Ni3Si (Pm-3m), neutral Si vacancy, 32-atom cell, Si-rich by MACE-MPA-0 (machine-learned potential) => E_f 3.12 eV
defect pyrochlore NaSbO₃, neutral antimony vacancy (VSb), 40 atoms/cell by GGA-PBE => theoretical largest energy gap near the Fermi level 0.732 eV, theoretical HOMO-LUMO energy gap ΔEHL 0.213 eV [experimental value: undoped NaSbO3 (ilmenite, R-3): band gap = 3.6 eV]
AlB₅N₆ (No. 8), neutral nitrogen vacancy (VN) (site 6 of 6), 36-atom host supercell, chemical potentials taken from the elemental phases by r²SCAN (remark: doubtful: it includes the strain energy of another functional's geometry) => E_f 6.89 eV
CoAl3 (P4/mmm), neutral Al vacancy (13-fold site), 32-atom cell, Co-rich by MACE-MPA-0 (machine-learned potential) => E_f 1.46 eV
TaMo, (010)-oriented film, parent-cubic {110} orientation, thickness of about 14 Å, with replacement of the outermost tantalum by tungsten by BLYP => theoretical band gap Eg 0.00 eV
MoS₃ (No. 74), neutral molybdenum vacancy (VMo), 32 atoms/cell by GGA-PBEsol => D(E) averaged from about 0.4 eV below to about 0.4 eV above EF 0.579 states/eV per atom
L12 Fe3Pt (Pm-3m), (111) surface, 6.4 Å film by GGA-PBEsol => vacuum work function 5.01 eV
ordered Ga₀.₅Al₀.₅P₀.₅Sb₀.₅ (No. 160) by r²SCAN => directionally averaged hole effective mass (harmonic mean) 0.165 m₀
(100) Nb₂CTe surface (No. 44), d_slab = 8.0 Å by GGA-PBEsol => vacuum work function 4.37 eV
ordered GaSb₀.₅As₀.₂₅P₀.₂₅ (No. 111) by PET-OMat-S (machine-learned potential) => formation enthalpy -0.21 eV atom⁻¹
(110) SrAg₂ surface (No. 74), d_slab = 4.1 Å by PBE+D3(BJ) => vacuum work function 2.98 eV
HfWC, (112̄0)-oriented film, approximately 8 Å thick, with Ta on the outermost Hf sites by GGA-PBE => avg. NN distance rNN 2.115 Å, height difference Δz between the highest and lowest atoms 6.190 Å, substituent–host NN distance in the slab 2.108 Å
(110) TiNbRuAl₂ surface (No. 107), d_slab = 6.5 Å by DFT-LDA => D(E) averaged from about 0.2 eV below to about 0.2 eV above EF 0.618 states/eV per atom
(112̄0) ZnSiN₂ surface (No. 156), d_slab = 6.1 Å by DFT-LDA => theoretical band gap Eg 1.31 eV
ordered Si₀.₅Ge₀.₅ (No. 160) by HSE06@PBE => theoretical minimum vertical band gap 1.035 eV
Zr2TiNiSi4 (Pm), Ga substituting for Si (10-fold site), 25% Ga by GGA-PBE => D(E) averaged from about 0.4 eV below to about 0.4 eV above EF 0.545 states/eV per atom
MgZn2S2Se (P3m1), P substituting for Se, under +1.5% of biaxial strain in the (0001) plane (on the ordered crystal's own axes), 1 in 4 by GGA-PBE (remark: doubtful: the moment doesn't fit the electron count, so bands are partly filled on this k-mesh) => total magnetization of the cell 0.554 μ_B, maximum site-projected spin moment 0.116 μ_B
Ta2PdSe6 (C2/m), sheet, 1 layer by r²SCAN+D3(BJ) => vacuum work function 5.16 eV
Sb₂AsNF (No. 12) by GGA-PBE => density ρ 5.339 g/cm³, avg. NN distance rNN 2.149 Å, unit-cell parameter a 11.16 Å, unit-cell parameter b 3.699 Å, unit-cell parameter c 11.71 Å, β (conventional cell) 115.3 °
InGaN2 (P3m1), (11-20) surface, 8.4 Å film by HSE06@PBE => theoretical minimum vertical band gap 1.678 eV [experimental value: In0.5Ga0.5N (alloy, wurtzite, P63mc): band gap = 1.75 eV (film, 295 K, optical absorption)]
AgAu₄CuSn₆ (No. 146) by optB88-vdW (remark: doubtful: it includes the strain energy of another functional's geometry) => formation enthalpy -0.12 eV atom⁻¹
Ta₄Nb₂N₃ (No. 12) by r²SCAN => formation enthalpy -1.06 eV atom⁻¹
TiAu4 (I4/m), (110) surface, 9.1 Å film by r²SCAN (remark: doubtful: it includes the strain energy of another functional's geometry) => surface energy σ 1.21 J/m^2
(010) Ta₂NbCN₂ surface (No. 38), d_slab = 9.2 Å by r²SCAN => theoretical band gap Eg 0.00 eV